Calculated properties

1. ordered In0.5Ga0.25Al0.25N [Cm, monoclinic], +2.25% uniaxial deformation along [100], cell otherwise fixed: PET-OMAD-S (machine-learned potential) energy relative to the unstrained structure 5.233 meV atom⁻¹, uniaxial stress (tension positive) 5.620 GPa
2. ordered Hf0.75Zr0.25S2 [P-4m2, tetragonal], at the lattice parameters of Hf3TiS8: GGA-PBE avg. NN distance rNN 2.520 Å, average nearest-neighbor distance at the 4-coordinate Zr site 2.529 Å
3. Y6Fe4Pd13 [Im-3m, cubic]: GGA-PBE net spin moment 0.58 μB per atom
4. Ca2AlTaO6 [I4/m], -2% uniaxial strain along [100]: DFT-LDA energy relative to the unstrained structure 3.835 meV atom⁻¹, uniaxial stress (tension positive) -5.481 GPa
5. Mg3ScAg4 [P4/mmm, tetragonal], P4/mmm ordered phase, 33% dissimilar pairs: r²SCAN+rVV10 calculated energy band gap 0.00 eV
6. BaW6O18 [P6mm, hexagonal]: DFT-LDA average DOS within approximately ±0.4 eV of the Fermi level 0.164 states/eV per atom
7. LuVCd [I4mm, tetragonal]: GGA-PBEsol (remark: not the ground state) average DOS within approximately ±0.2 eV of the Fermi level 1.004 states/eV per atom, average Fermi velocity 2.059 10⁵ m/s, electron spin polarization in an energy window around EF 22.94 %, maximum atom-resolved spin moment 2.456 μB
8. CsAlH4 [Cmc21]: GGA-PBE volume 16.9 Å³/atom
9. TaSi2C3 [P3m1, trigonal]: MACE-MPA-0 (machine-learned potential) lowest ω_opt(Γ) (< 0 if imaginary) 51.60 1/cm
10. Hf4CoIr3Sb4 [P-43m, cubic], uniaxial [111] strain of +1.5%: r²SCAN electron effective mass 1.72 m_0
11. 4H-Ge [P63/mmc]: GFN1-xTB (tight binding) B0 70 GPa [expt.: Ge (diamond cubic, Fd-3m): bulk modulus 77 GPa]
12. SrV2F10 [C2, monoclinic]: r²SCAN net spin moment 0.00 μB per atom
13. ThCr2Si2-type BaRh2As2, uniaxial [100] strain of -1%: r²SCAN unit cell dimension c 13.09 Å, density 7.674 g/cm^3, avg. NN distance rNN 2.636 Å, d_min(As–first shell) 2.439 Å, distance from As to its farthest first-shell neighbor 2.451 Å, strain averaged over the two transverse directions 0.334 % [expt.: unstrained BaRh2As2 (tetragonal ThCr2Si2 type, I4/mmm): a = 4.053, c = 12.77 Å (single crystal X-ray diffraction)]
14. wurtzite GaAs, uniaxial [0001] strain of +1.5%: PW91 lowest ω_opt(Γ) (< 0 if imaginary) 57.61 1/cm
15. EuGa4 [I4/mmm], +3% biaxial strain in the (001) plane: PET-OMat-S (machine-learned potential) energy relative to the unstrained structure 9.341 meV atom⁻¹, average in-plane stress (tensile positive) 2.226 GPa
16. ZnSiN2 [R3m, rhombohedral], (0001) in-plane biaxial strain of -1.6%: PET-OMAD-S (machine-learned potential) energy relative to the unstrained structure 7.029 meV atom⁻¹, average in-plane stress (tensile positive) -6.765 GPa
17. ordered Sr0.5Ca0.5Cd2Bi2 [P2/m, monoclinic]: GGA-PBE (remark: doubtful: it includes the strain energy of another functional's geometry) enthalpy of formation -0.35 eV per atom
18. ordered Mg0.5Zn0.5Se [P3m1, trigonal], uniaxial [11-20] strain of +2.25%: GGA-PBE static relative permittivity 9.2
19. Al3AsSb2 [P3m1, trigonal]: HSE calculated energy band gap 1.02 eV
20. Rb3FeF5 [P4/mbm, tetragonal]: PBE+U maximum atom-resolved spin moment 3.770 μB
21. C15 KBi2: SevenNet-0 (machine-learned potential) enthalpy of formation -0.32 eV per atom
22. Na6CdI8 [Fm-3m, cubic]: PBE+D3 Voigt–Reuss–Hill shear modulus 9.12 GPa, VRH Young's modulus 22.88 GPa, C11 33.67 GPa, C12 6.48 GPa, C44 6.94 GPa
23. ZnTiO3 [Pm-3m, cubic], at the lattice parameters of CdTiO3: r²SCAN avg. NN distance rNN 2.085 Å, average nearest-neighbor distance at the 12-coordinate Zn site 2.723 Å
24. CuPdSn [I4/mmm]: r²SCAN average DOS within approximately ±0.2 eV of the Fermi level 0.351 states/eV per atom